formula  space group  system  theory  theoretical band gap [eV]  lab value
ZnK₄As₂  #166  +1% biaxial strain in the (0001) plane  HSE06@PBE  1.35  -
NaCl-type SrO  -  at 12 GPa  DFT (PBE)  3.27  SrO (Fm-3m) at ambient pressure: band gap 6.0 eV
InNaO₂  #166  -  PBE0@PBE  4.19  band gap 3.9 eV (powder)
zinc blende GaP  -  -1% biaxial strain in the (111) plane  HSE06 hybrid DFT  2.20  unstrained GaP (zincblende, F-43m): band gap 2.25 eV (indirect)
BeO  F-43m  -  DFT (PBEsol)  6.76  BeO (P63mc): band gap 10.59 eV (ground-state structure, not zinc-blende)
Li₄SeS  #123  -  PBEsol+D3  3.26  -
CaSrTe₂  #123  -  HSEsol  2.24  -
NaTl-type GaLi  -  -3% biaxial strain in the (001) plane, other dimensions held  DFT (PBE)  0.00  -
buetschliite (CaK₂C₂O₆)  -  -  DFT-LDA  4.21  -
Ca₃SbCl₃  #221  -  HSE06@PBE  2.76  -
zinc blende AlSb  -  -  HSE06@PBE  1.73  band gap 1.58 eV (indirect)
SiGe  #187  -  GW (G0W0 from PBE)  0.86  Si0.5Ge0.5 (alloy, amorphous): optical gap 1.43 eV (film, hydrogenated a-Si,Ge:H, about 50 at.% Ge, magnetron sputtered, Tauc plot)
PtZrGe  #216  +2% biaxial strain in the (111) plane  GW (G0W0 from PBE)  1.24  -
zinc-blende CdTe  F-43m  +0.5% biaxial strain in the (001) plane  B3PW91  1.83  unstrained CdTe (zinc blende, F-43m): band gap 1.47 eV (298 K)
cubic FeVSb  -  on the lattice of NbFeSb  TPSS  0.44  -
InLu₃C  #221  -  DFT (PBEsol)  0.00  -
chalcopyrite GaLiTe₂  #122  -  HSE06@PBE  2.39  band gap 2.31 eV (chalcopyrite)
rhombohedral Sb  #166  -1% biaxial strain in the (10-10) plane  WC  0.00  unstrained Sb (amorphous): band gap 0.1 eV
Be₂TeSe  #115  -  PBE0@PBE  3.20  -
cubic Laves phase Ir₂Sr  -  +3% biaxial strain in the (001) plane  DFT (PBEsol)  0.00  unstrained Ir2Sr (Laves, Fd-3m): band gap 0 eV (a metal, no gap)
O3-RhNaO₂  -  -  HSE06@PBE  3.07  band gap 1.8 eV (298 K, UV-vis diffuse reflectance)
V₂NbB₆  #166  -  WC  0.00  -
Ga2ScN3  I-4m2  on the lattice of Ga2AlN3  optB88-vdW  2.33  -
MgMoN2  P63/mmc  -  HSE06@PBE  1.34  -
rock-salt NaCl  Fm-3m  -  HSE06@PBE  6.50  band gap 8.8 eV (cubic)
rutile-type SiO₂  -  -  HSE06@PBE  7.51  optical gap 8.75 eV (single crystal, 290 K, optical absorption threshold)
BN  F-43m  -2% biaxial strain in the (111) plane  GW (G0W0 from PBEsol)  6.03  unstrained BN (zincblende, F-43m): band gap 6.4 eV (300 K, indirect)
CuAu-ordered AlGaAs₂  #115  -  DFT (PBE)  1.06  -
Ti₂ZrWN₂  #38  -  PBEsol+SOC  0.00  -
BaO  Fm-3m  on the lattice of SrO  B3LYP  2.74  unstrained BaO (phase not stated): band gap 3.98 eV (2 K, direct, at X)
KNO₃-III  -  at 16 GPa  HSE06@PBE  5.02  -
rock salt CaS  -  +2.4% uniaxial strain along [001], other dimensions held  WC  2.21  unstrained CaS (Fm-3m): band gap 4.4 eV